We ran PBE on Fe5Co3 (space group Cmmm, orthorhombic) and found that its unit-cell parameter a is 5.673 Å, its b-axis length is 8.026 Å, its unit-cell parameter c is 4.035 Å, its ρ_calc is 8.244 g/cc and its mean nearest-neighbour distance is 2.457 Å.

We ran SevenNet-0 (machine-learned potential) on CrNi4 (space group I4/m, tetragonal) and found that its VRH shear modulus G is 67.71 GPa, its Young's modulus (Voigt–Reuss–Hill average) is 181.7 GPa, its second-order elastic constant C11 is 265.6 GPa, its second-order elastic constant C12 is 145.0 GPa, its second-order elastic constant C13 is 169.1 GPa and its second-order elastic constant C33 is 223.6 GPa.

When AuScO2 (space group P6_3/mmc, hexagonal) is calculated with HSE06 (remark: doubtful: the step to a band edge, which was taken from another method's bands, may not hold here), the calculated electronic band gap is 3.13 eV.

We ran HSE06@PBE on BiSbSeTe2 (space group R3m) (remark: doubtful: the gap is so narrow that the bands may be crossed or inverted) and found that its calculated direct gap Eg,dir is 0.020 eV.

We ran r²SCAN on Ga4ScAlN6 (space group Cm, monoclinic) (uniaxially strained by -3.6% along [001]) and found that its CBM effective mass is 0.23 m0.

We ran r²SCAN on KAlSTe (space group Pmm2, orthorhombic) (under 4.5 GPa pressure) and found that its unit-cell parameter a is 3.752 Å, its b-axis length is 4.047 Å, its unit-cell parameter c is 7.595 Å, its ρ_calc is 3.250 g/cc, its mean nearest-neighbour distance is 2.510 Å and its shortest bond length from K to its first coordination sphere is 2.939 Å.

When NaNdZr2O6 (space group Fm-3m, cubic) is calculated with PBE, the E_form is -2.98 eV/atom.

When bismuth telluride (space group R-3m, rhombohedral) is calculated with PBE+D3(BJ), the VRH shear modulus G is 23.55 GPa, the Young's modulus (Voigt–Reuss–Hill average) is 58.65 GPa, the second-order elastic constant C11 is 75.11 GPa, the second-order elastic constant C12 is 18.23 GPa and the second-order elastic constant C13 is 27.64 GPa. As measured, Bi2Te3 (R-3m) has a shear modulus of 18 GPa (polycrystal, 300 K, resonant ultrasound), a Young's modulus of 32 GPa, a C11 of 68.5 GPa (280 K, ultrasound), a C12 of 21.77 GPa (single crystal, 300 K) and a C13 of 27 GPa (280 K, ultrasound).

When Ni2PF (space group P3m1, trigonal) is calculated with PBE, the E_form is -0.57 eV/atom.

When ordered CrP0.5As0.5 (space group P-6m2, hexagonal) (under 6 GPa pressure) is calculated with optB88-vdW, the electronic density of states near the Fermi level (within about 0.2 eV) is 0.673 states/eV per atom, the spin polarization around the Fermi energy is 20.49 % and the maximum atom-resolved spin moment is 2.020 Bohr magnetons.

We ran HSE06@PBE on Zn6WTeN8 (space group Pm) (+1.2% uniaxial strain along [001]) and found that its calculated direct gap Eg,dir is 2.649 eV.

We ran optB88-vdW on AlB2-type yttrium diboride (space group P6/mmm, hexagonal) (uniaxially strained by -0.75% along [1-100]) and found that its electronic density of states near the Fermi level (within about 0.2 eV) is 0.316 states/eV per atom and its mean Fermi velocity ⟨vF⟩ is 6.071 10⁵ m/s.